Q: What does DFT (PBE) give for InGaS₃ (R3c) (remark: doubtful: the gap is so narrow that the bands may be crossed or inverted)?
A: The theoretical band-gap energy is 0.14 eV.
When InGaS3 (P61) is measured, the band gap is 2.73 eV (imaging spectroscopic ellipsometry).

Task: estimate the DFT (PBEsol) result for Ba2LaAu3O7 (Pmmm).
Answer: theoretical band-gap energy 0.00 eV

Task: estimate the DFT (PBE) result for a sheet of Cd2PCl (+0.8% uniaxial strain in its plane, at right angles to a shortest lattice vector).
Answer: theoretical band-gap energy 0.00 eV

Task: estimate the WC result for a 2D slab of ZrS₂ (both in-plane lattice constants changed by -1.5%).
Answer: theoretical band-gap energy 0.84 eV

Q: What does r2SCAN+D4 give for Ga2PSb (P3m1) (on the lattice of In2PSb)?
A: The theoretical band-gap energy is 0.00 eV.

Q: What does rev-vdW-DF2 give for TaSnPtS₆ (P3m1) (under uniaxial strain of -1% in the [11̄00] direction)?
A: The theoretical band-gap energy is 0.00 eV.

Q: What does DFT (r2SCAN) give for BaLaCuBO5 (P4bm)?
A: The theoretical band-gap energy is 0.00 eV.

Q: What does MS2 give for FeAs (Fm3̄m) (remark: not the ground state)?
A: The theoretical band-gap energy is 0.00 eV.
Experiment gives FeAs (Pnma) a band gap of 0 eV (metallic, no gap).

Task: estimate the HSE06@PBE result for MoWO₆ (P4mm) (under uniaxial strain of +1.5% in the [100] direction).
Answer: theoretical band-gap energy 1.80 eV

Q: What does PBE+D3 give for Al₂SeS (P6̄m2) (lattice fixed to that of Ga₂SeS)?
A: The theoretical band-gap energy is 1.08 eV.

Q: What does PBE0 give for HfZrO₄ (P4̄m2) (+6.75% [001]/[110] shear strain)?
A: The theoretical band-gap energy is 6.74 eV.

Task: estimate the DFT (PBEsol) result for Al3P2As (P3m1) (-1% uniaxial strain along [0001]).
Answer: theoretical band-gap energy 1.41 eV

Q: What does DFT (PBEsol) give for SnSi₃C₄ (Amm2)?
A: The theoretical band-gap energy is 0.76 eV.

Task: estimate the DFT (r2SCAN) result for Hf₅NbCN₅ (P3m1).
Answer: theoretical band-gap energy 0.00 eV

Task: estimate the DFT (PBE) result for AuAg₃Sn₄ (C2/m) (lattice fixed to that of AuCu₃Sn₄).
Answer: theoretical band-gap energy 0.00 eV

Task: estimate the DFT (PBEsol) result for Mg₃Zn₃W₂N₈ (Pm) (+3% equibiaxial strain in (001), other strain components zero).
Answer: theoretical band-gap energy 2.65 eV